LDA run on Co3NiCu2 (P4mm) finished: net magnetic moment = 0.87 μB/atom
PBEsol run on inverse Heusler Fe2CoGe, under biaxial strain of +1% in the (110) plane finished: net magnetic moment = 1.25 μB/atom; vs experiment: unstrained Fe2CoGe (F-43m): saturation moment per atom = 1.25 μB (polycrystal, 5 K, SQUID magnetometry at 5 T)
PBEsol run on Co1 Mn1 Ni8 Pd2 (P-1, #2), under biaxial strain of +1.6% in the (001) plane finished: net magnetic moment = 0.90 μB/atom
AM05+SOC run on Cr1 Ni4 Pd2 Pt1 (P4/mmm, #123) (remark: not the ground state) finished: net magnetic moment = 0.15 μB/atom
PBEsol run on AlCuF6 (R-3) finished: net magnetic moment = 0.25 μB/atom
r²SCAN run on Bi1 Cl6 V1 (R-3, #148) finished: net magnetic moment = 0.25 μB/atom
r²SCAN run on Al8 Cu1 Gd2 Ge4 Pt1 (C2/m, #12) finished: net magnetic moment = 0.89 μB/atom
PBEsol run on Co7Pt (Fmm2), on the lattice of Ru7Pt finished: net magnetic moment = 1.61 μB/atom
WC run on Ba1 Fe1 La1 O6 Ta1 (I-4, #82) finished: net magnetic moment = 0.40 μB/atom
LDA run on defect chalcopyrite MnGa2Se4, +1% uniaxial deformation along [001] finished: net magnetic moment = 0.71 μB/atom
HSE06 run on SrTi2HfO6 (P-6m2) finished: net magnetic moment = 0.20 μB/atom
HSE12s run on S3 V1 (P-1, #2) finished: net magnetic moment = 0.00 μB/atom